## perovskite potassium trifluoronickelate
optB88-vdW results
K0: 83 GPa
experiment: bulk modulus = 85.07 GPa (perovskite, 298 K, adiabatic, ultrasonic pulse)

## Na2Ga2GeS6 (Fdd2)
DFT-LDA results
computed direct gap Eg^dir: 2.62 eV
experiment: band gap = 3.1 eV

## Mo2N (I41/amd)
vdW-DF3-opt2 results
mean atomic volume: 12 Å³ per atom
experiment: volume = 11.76 Å³/atom (diffraction)

## 413 MAX phase Ti4AlN3
revPBE+D3 results
remark: without LO-TO splitting
highest-frequency Γ mode without LO–TO splitting: 642 cm^-1
experiment: highest zone-centre phonon = 592 cm⁻¹ (300 K, Raman scattering)

## sillenite-type bismuth silicon oxide
BEEF-vdW results
K0: 51 GPa
experiment: bulk modulus = 63 GPa (powder, synchrotron X-ray diffraction under pressure)

## cubic iron monogermanide
vdW-DF-cx results
mean atomic volume: 12 Å³ per atom
experiment: volume = 12.89 Å³/atom (diffraction)

## B2 caesium auride
r2SCAN0 results
mean atomic volume: 40 Å³ per atom
experiment: volume = 38.71 Å³/atom (diffraction)

## thenardite (Na2SO4) (Fddd), on the r2SCAN structure
r2SCAN with independent particles and r2SCAN's gap, at long wavelengths results
refractive index n: 1.55
birefringence: 0.0133
experiment: refractive index = 1.464 (at 589 nm, single value), size of the birefringence = 0.013 (thenardite)

## tetragonal iron germanide Fe2Ge3 (P-4c2)
MS2 results
spin moment at the Fe site: 1.11 Bohr magnetons

## spinel mercury chromium selenide
optB88-vdW results
net spin moment: 0.9 μB per atom
experiment: saturation moment per atom = 0.8 μB (spinel)

## hexagonal Co2Al5 intermetallic (P63/mmc)
BLYP results
mean atomic volume: 14 Å³ per atom
experiment: volume = 13.67 Å³/atom (diffraction)

## chalcopyrite copper aluminium disulphide (I-42d)
vdW-DF-cx results
shear modulus (isotropic average): 34.3 GPa
isotropic Young's modulus: 91.1 GPa
Poisson's ratio (polycrystalline average): 0.327
elastic modulus C11: 115 GPa
elastic modulus C12: 71.7 GPa
elastic modulus C13: 74.8 GPa

## zircon-type terbium(III) phosphate
PBE0 results
highest zone-center phonon frequency with LO-TO splitting: 1200 cm^-1

## tetragonal potassium zinc tin selenide K2ZnSn2Se6 (P4/ncc)
r2SCANh results
computed direct gap Eg^dir: 2.63 eV

## tetragonal Tl2TeBr6 (P4/mnc)
DFT (PBE) results
mean atomic volume: 36 Å³ per atom
experiment: volume = 33.10 Å³/atom (diffraction)

## monoclinic nickel tungsten oxide
HSE06+D3 results
remark: D3 may have made this false
highest zone-center phonon frequency with LO-TO splitting: 934 cm^-1